{"formula": "rhombohedral ZnHfO3", "sg": "R-3c", "xc": "the RPA on formation and cohesion (on r2SCAN's orbitals)", "RPA cohesive energy [eV per atom]": 5.85, "ACFDT-RPA formation energy [eV per atom]": -2.88}
{"formula": "hexagonal HfSe", "sg": "P-6m2", "xc": "r2SCAN meta-GGA", "atomic volume [Å³/atom]": 19.3}
{"formula": "monoclinic Rb2ZrTe3", "sg": "P21/c", "xc": "r2SCAN+rVV10", "modulus of rigidity (G) [GPa]": 7, "Young's modulus [GPa]": 18}
{"formula": "hexagonal TlY4S3", "sg": "P63/mmc", "xc": "r2SCAN meta-GGA", "magnetic moment [Bohr magnetons per atom]": 0.00}
{"formula": "Pb2TeS", "sg": "R-3m", "xc": "r2SCAN+rVV10", "ΔEf [eV per atom]": -0.56}
{"formula": "V4O7F5", "sg": "P1", "xc": "r2SCAN+U", "atomic volume [Å³/atom]": 12.5}
{"formula": "monoclinic NiAsO3", "sg": "P21/c", "xc": "r2SCAN+U", "magnetic moment [Bohr magnetons per atom]": 0.00}
{"formula": "bridgmanite (MgSiO3)", "sg": "Pnma", "xc": "DD-r2SCANH", "calculated band-gap energy [eV]": 9.97, "measured": "MgSiO3 (enstatite, Pbca): band gap = 8.8 eV (300 K, normal-incidence specular reflectance)"}
{"formula": "tetragonal Ba4SrO5", "sg": "I4/m", "xc": "r2SCAN meta-GGA", "modulus of rigidity (G) [GPa]": 40, "Young's modulus [GPa]": 102}
{"formula": "AgMo6Se8", "sg": "R-3", "xc": "PBEsol+DMFT at 600 K with a fixed double counting", "magnetic-ion PDOS normalized to the total DOS at the poorer DMFT gap edge (0 when the gap is absent or determined by a wide band) [%]": 0.00}
{"formula": "rhombohedral CeMo6S8", "sg": "R-3", "case": "(10-11) surface", "xc": "r2SCAN+rVV10", "surface energy γ [J m-2]": 0.94}
{"formula": "orthorhombic CaV2O5", "sg": "Pmmn", "xc": "r2SCAN+U+rVV10", "mass density [g/cm3]": 3.76, "energy above the convex hull of competing phases [meV atom⁻¹]": -10}
{"formula": "orthorhombic Nb6W5Rh", "sg": "Immm", "xc": "r2SCAN meta-GGA", "calculated band-gap energy [eV]": 0.00}
{"formula": "tetragonal Bi2O3 (bismuth sesquioxide)", "sg": "P-421c", "xc": "HSE06 with spin-orbit coupling", "calculated band-gap energy [eV]": 2.40, "measured": "band gap = 2.58 eV (β, indirect)"}
{"formula": "orthorhombic Th3PS2", "sg": "Immm", "xc": "r2SCAN meta-GGA", "modulus of rigidity (G) [GPa]": 46, "Young's modulus [GPa]": 122}
{"formula": "BiGeTe3", "sg": "P-31m", "case": "(0001) surface", "xc": "r2SCAN+rVV10", "surface energy γ [J m-2]": 0.14}
{"formula": "tetragonal V4O5", "sg": "I4/m", "xc": "r2SCAN+U", "calculated minimum direct band gap [eV]": 0.86}
{"formula": "orthorhombic HfTa2B4", "sg": "Immm", "xc": "a learned potential, quasi-harmonic to first order, on a structure that the potential relaxed and DFT didn't", "MLIP-predicted c-axis CTE at 300 K [10⁻⁶/K]": 4.7}
{"formula": "monoclinic CF4 (perfluoromethane)", "sg": "C2/c", "case": "(001) surface", "xc": "r2SCAN+D4", "surface energy γ [J m-2]": 0.06}
{"formula": "triclinic Zn3In2O6", "sg": "P1", "xc": "r2SCAN meta-GGA", "modulus of rigidity (G) [GPa]": 46, "Young's modulus [GPa]": 124}
{"formula": "Au3PSe4", "sg": "P-3m1", "xc": "r2SCAN meta-GGA", "ion-clamped dielectric constant (r²SCAN)": 4.86}
{"formula": "YCu3Cr4O12", "sg": "Im-3", "xc": "r2SCAN+U", "modulus of rigidity (G) [GPa]": 114, "Young's modulus [GPa]": 293}
{"formula": "KYBeF6", "sg": "P21/m", "xc": "r2SCAN meta-GGA", "modulus of rigidity (G) [GPa]": 27, "Young's modulus [GPa]": 69}
{"formula": "monoclinic Pb2TeO5", "sg": "C2/c", "xc": "r2SCAN+rVV10", "atomic volume [Å³/atom]": 14.6, "measured": "volume = 14.66 Å³/atom (diffraction)"}